Calculated properties

B35 iron germanide by MACE-MPA-0 (machine-learned potential) => mean atomic volume 14.2 Å³ per atom; vs experiment: FeGe (P213): volume = 12.89 Å³/atom (diffraction)
W3Fe [Cmmm] by DFT (LDA) => density of electronic states g(E) within roughly 0.2 eV on either side of the Fermi level 0.768 states/eV per atom, Fermi velocity averaged over the Fermi surface 4.524 10⁵ m/s, spin polarization ratio near the Fermi energy -8.80 %, largest on-site spin moment 1.912 μB
AlVTa₂N₂ [#129] by HSE03 => density of electronic states g(E) within roughly 0.4 eV on either side of the Fermi level 0.329 states/eV per atom
Ca₂NI [#194], at 0.5 GPa by hybrid DFT (HSE06) => calculated smallest direct gap 3.509 eV
Hf2Cu2Si2AsP [P4mm] by DFT (r2SCAN) => E_form -0.65 eV per atom
Cd₄SSe₂Te [#156] by mTASK => CBM effective mass 0.17 m_e
cubic GaMn₃ [#225] by MACE-MPA-0 (machine-learned potential) => mean atomic volume 12.4 Å³ per atom
MgHgBeS3 [Imm2] by DFT (r2SCAN) => lowest zone-center optical phonon frequency (negative if imaginary) 34.81 cm⁻¹